Computed values

compound  symmetry  case  theory  remark  calculated E$_{gap}$ [eV]  expt.
orthorhombic CuSrO$_2$  -  -2% biaxial strain in the (010) plane  WC  doubtful: a missing or small moment may come from starting with too little spin, or none  0.0  CuSrO2 (Cmcm): optical gap 1.42 eV (roughly, for light polarised along the Cu–O chains, at 300 K, by optical absorption and photoreflectance, on a single crystal)
Al$_3$GaBAs$_5$  #160  -  GW (G0W0@r2SCAN)  -  1.1  -
LiNbO3-type magnesium metatitanate  #161  -1.5% uniaxial strain along [0001], other dimensions held  HSE06  -  5.1  unstrained MgTiO3 (geikielite, R-3): band gap 3.7 eV
Bi2STeCl2  P3m1  -  MGGAC  -  1.6  -
CsNbOBrCl3  P1  on the lattice of CsVOBrCl3  r2SCAN-L  -  2.1  -
ordered In$_{0.5}$Ga$_{0.25}$Al$_{0.25}$Se  #5  +1.5% biaxial strain in the (001) plane  HISS  -  2.1  -
AgNiY  #63  -  HSE06  -  0.0  -
Ru$_2$ScP$_2$  #139  -  HSE06  -  0.0  -